DFT results

Crystal  Space group  System  Theory  Remark  Result  measured
CoFe3Ni2  P4/mmm, #123  Zn incorporated on the Ni sublattice, doped with 25% zinc  revPBE  -  D(E) averaged from about 0.4 eV below to about 0.4 eV above EF 1.011 states/eV per atom; spin polarization near the Fermi level -32.24 %; net magnetic moment of the simulation cell (spin only) 19.39 μ_B; maximum spin magnetic moment on a single atom 2.565 μ_B  -
GeMg2O6Sn  R3, #146  -  DFT (PBEsol)  doubtful: it includes the strain energy of another functional's geometry  formation energy -2.16 eV atom⁻¹  -
Bi2Fe2Rb  I4/mmm, #139  Sb incorporated on the Bi sublattice, doped with 25% antimony  AM05  -  D(E) averaged from about 0.4 eV below to about 0.4 eV above EF 0.546 states/eV per atom; spin polarization near the Fermi level -0.37 %; net magnetic moment of the simulation cell (spin only) 8.999 μ_B; maximum spin magnetic moment on a single atom 2.253 μ_B  -
rhodium  Fm-3m, #225  (001)-oriented surface, 9.6 Å slab  PW91  doubtful: it includes the strain energy of another functional's geometry  surface energy per unit area 2.31 J/m²  -
Ge2Si  C2/m, #12  neutral Ge on the Si site, biaxially strained by +0.5% in the (001) plane ({311} in cubic notation), cell of 36 atoms  DFT (PBEsol)  -  calculated largest gap near EF 0.386 eV; calculated gap between the highest occupied and lowest unoccupied levels 0.386 eV  -
Al5P3Sb2  R3m, #160  (11-20)-oriented surface, 8.2 Å slab  optB88-vdW  doubtful: it includes the strain energy of another functional's geometry  surface energy per unit area 0.77 J/m²  -
HfMo2Si6  C222, #21  -  DFT (PBEsol)  -  D(E) averaged from about 0.2 eV below to about 0.2 eV above EF 0.284 states/eV per atom  -
1T-SnSe2  P-3m1  sheet, 3 layers  PET-OMat-S+D3(BJ) (machine-learned potential)  -  cleaving energy 0.40 J/m²  -
double perovskite CrFeLa2O6  R-3, #148  -  DFT (PBEsol)  -  maximum spin magnetic moment on a single atom 3.587 μ_B  -
Al2BeNi3  Cmmm, #65  neutral Be on the Ni site (12-fold site), 24-site supercell, all Δμ = 0 relative to the elemental phases  LAK  doubtful: it includes the strain energy of another functional's geometry  E_form 0.97 eV  -
C2SiZr  R3m, #160  N incorporated on the C sublattice (next to 1 Si), +3.6% biaxial strain in the (0001) plane (indexed on the ordered cell), 1 in 14  DFT (PBE)  doubtful: the moment doesn't fit the electron count, so bands are partly filled on this k-mesh  net magnetic moment of the simulation cell (spin only) 0.555 μ_B; maximum spin magnetic moment on a single atom 0.037 μ_B  -
Sr2LaRuO6  R-3  Sc substituting for La, 1 in 4  r2SCAN+D3(BJ)  not the ground state; doubtful  net magnetic moment of the simulation cell (spin only) 12 μ_B  -
S7Sb8Se5  Pm, #6  -  HSE06@PBE  -  calculated energy gap 1.37 eV  -
TiSi3C4  P3m1  (11-20) surface, 7.8 Å film  r2SCAN meta-GGA  -  E_vac − E_VBM 4.79 eV  -
HZO  P-4m2, #115  neutral Hf vacancy, 24 atoms per supercell  DFT (PBEsol)  -  net magnetic moment of the simulation cell (spin only) 4 μ_B; maximum spin magnetic moment on a single atom 0.411 μ_B  -
Cu3O5Sr2  Immm, #71  -  DFT (PBEsol)  doubtful  D(E) averaged from about 0.4 eV below to about 0.4 eV above EF 0.451 states/eV per atom  -
Al4As2InP3  Cm, #8  Ge incorporated on the P sublattice (next to 4 Al), 1 out of 9  DFT (PBE)  doubtful: the moment doesn't fit the electron count, so bands are partly filled on this k-mesh  calculated largest gap near EF 1.273 eV; calculated gap between the highest occupied and lowest unoccupied levels 0.000 eV  -
purple plague (AuAl2)  Fm-3m  -  SevenNet-l3i5 (machine-learned potential)  -  polycrystalline longitudinal sound velocity 4.179 km s⁻¹; transverse wave speed cT in a polycrystalline solid 1.674 km s⁻¹; Debye temperature ΘD from the average sound velocity 213.2 K  Debye temperature 297 K (CaF2 type, calorimetric, from 1.4-4.2 K heat capacity, low-temperature calorimetry)
bismuth telluride  R-3m, #166  two-dimensional crystal, 2-layer stack  HSEsol  -  E_vac − E_VBM 5.27 eV  Bi2Te3 (R-3m): ionisation energy 5.3 eV (photoemission threshold)
GaInO3  R3, #146  -  HSE06 hybrid DFT  -  calculated energy gap 3.29 eV  GaInO3 (β-Ga2O3 type, C2/m): band gap 3.3 eV (approximate)
As2GaIn4P3  R3m, #160  -  MACE-MPA-0 (machine-learned potential)  -  Hill shear modulus 25.61 GPa; Young's modulus E in the Hill approximation 67.32 GPa; single-crystal elastic constant C11 100.6 GPa; single-crystal elastic constant C12 42.73 GPa; single-crystal elastic constant C13 36.17 GPa; single-crystal elastic constant C33 112.0 GPa  -
Al2InLiP4Sr  P-42m, #111  -  DFT (PBEsol)  -  calculated density 3.073 g/cm³; mean nearest-neighbor separation 2.458 Å; cell parameter a 5.821 Å; c 6.176 Å; mean In–neighbor distance (4 nearest neighbors) 2.652 Å; mean Al–neighbor distance (4 nearest neighbors) 2.440 Å  -
N2NbZr  P-6m2, #187  neutral N vacancy, 36 atoms per supercell  DFT (PBE)  -  D(E) averaged from about 0.4 eV below to about 0.4 eV above EF 0.406 states/eV per atom  -
MoS2Se2Ta  P3m1, #156  Sc incorporated on the Ta sublattice, 1 out of 4  PET-OMAD-S (machine-learned potential)  doubtful: it includes the strain energy of another functional's geometry  ΔE_sub -0.34 eV  -
AlN2Sc  C2/m, #12  -  BLYP  doubtful: it includes the strain energy of another functional's geometry  formation energy -1.71 eV atom⁻¹  -
1T-hafnium diselenide  -  two-dimensional crystal, layer number N = 1  HSE06 hybrid DFT  -  calculated minimum vertical band gap 2.252 eV  bulk HfSe2 (1T, P-3m1): smallest direct gap 2.02 eV (reflectivity)
Al2Co  P2/m, #10  (001)-oriented surface, 12.7 Å slab  DFT-LDA  -  D(E) averaged from about 0.2 eV below to about 0.2 eV above EF 0.600 states/eV per atom  -
Al4AsP3  P-43m, #215  -  PET-OMat-S (machine-learned potential)  -  bulk modulus B 79 GPa  -
CuNiS2Se2  P2/m, #10  -  DFT (PBEsol)  -  D(E) averaged from about 0.2 eV below to about 0.2 eV above EF 0.542 states/eV per atom; Hill shear modulus 31.76 GPa; Young's modulus E in the Hill approximation 85.96 GPa  -
NbP2Ta  Cm, #8  -  PET-OMAD-S+D3(BJ) (machine-learned potential)  -  bulk modulus B 205 GPa  -
Mn2HgSn  Pmmm  -  DFT-LDA  -  D(E) averaged from about 0.4 eV below to about 0.4 eV above EF 0.731 states/eV per atom; maximum spin magnetic moment on a single atom 3.538 μ_B  -
tetragonal tungsten trioxide  P4/ncc, #130  (100)-oriented surface, 13.4 Å slab  DFT (PBE)  -  calculated minimum vertical band gap 1.064 eV  bulk WO3 (P21/c): smallest direct gap 3.5 eV (direct optical gap, photoelectrochemical)